RbTlHfF6 (P312), on the lattice of CsTlHfF6 by vdW-DF3-opt2 => theoretical smallest valence-to-conduction band gap at the same k-point 5.089 eV
CuLi5O4 (C2/m, no. 12), (100)-plane biaxial strain: -0.5% by hybrid DFT (HSE06) => theoretical smallest valence-to-conduction band gap at the same k-point 3.177 eV, energy relative to the unstrained structure 0.259 meV per atom, avg. in-plane stress (+ = tension) -0.887 GPa
ClLiORb2 (P4/mmm, no. 123) by DFT (LDA) => theoretical smallest valence-to-conduction band gap at the same k-point 2.203 eV
ordered CaS0.5Te0.5 (P4/mmm, no. 123) by hybrid DFT (HSE06) => theoretical smallest valence-to-conduction band gap at the same k-point 2.663 eV
CsK2Br3 (P-3m1) by hybrid DFT (HSE06) => theoretical smallest valence-to-conduction band gap at the same k-point 5.423 eV
ordered AlP0.25As0.75 (I-42m, no. 121) by hybrid DFT (HSE06) => theoretical smallest valence-to-conduction band gap at the same k-point 2.137 eV
I5In2Rb3 (C2/m, no. 12) by hybrid DFT (HSE06) => theoretical smallest valence-to-conduction band gap at the same k-point 3.247 eV
PbSnTe2 (R-3m) by hybrid DFT (HSE06) => theoretical smallest valence-to-conduction band gap at the same k-point 0.669 eV
Cd3ZnSe4 (I-42m) by WC => theoretical smallest valence-to-conduction band gap at the same k-point 0.524 eV
wolframite-type MgWO4 (P2/c), +1% biaxial strain in the (001) plane by DFT-PBEsol => theoretical smallest valence-to-conduction band gap at the same k-point 3.443 eV; vs experimental value: MgWO4 (P2/c): optical gap = 4.17 eV (at an unstated temperature, by ultraviolet–visible spectroscopy, on a sample made by solid-state reaction)
GaN3Sc2 (Immm, no. 71), (001)-plane biaxial strain: +2.4% by B3LYP => theoretical smallest valence-to-conduction band gap at the same k-point 3.355 eV
ClF3H2Na2 (Pm, no. 6) by hybrid DFT (HSE06) => theoretical smallest valence-to-conduction band gap at the same k-point 6.228 eV